First-principles data

At the DFT-PBEsol level, rock-salt ScS (compare: structure) shows a volume calculated with the PBEsol functional of 17.04 Å3/atom and a PBEsol formation energy of -2.009 eV/atom. As measured, it has a volume of 17.23 Å³/atom (diffraction) and a formation enthalpy of -413 kJ/mol (NaCl type, 298 K).
At the DFT-PBEsol level, TbPdAs [Pnma] (compare: elements) (remark: 4f levels left out) shows a volume calculated with the PBEsol functional of 18.67 Å3/atom and a PBEsol formation energy of -1.247 eV/atom.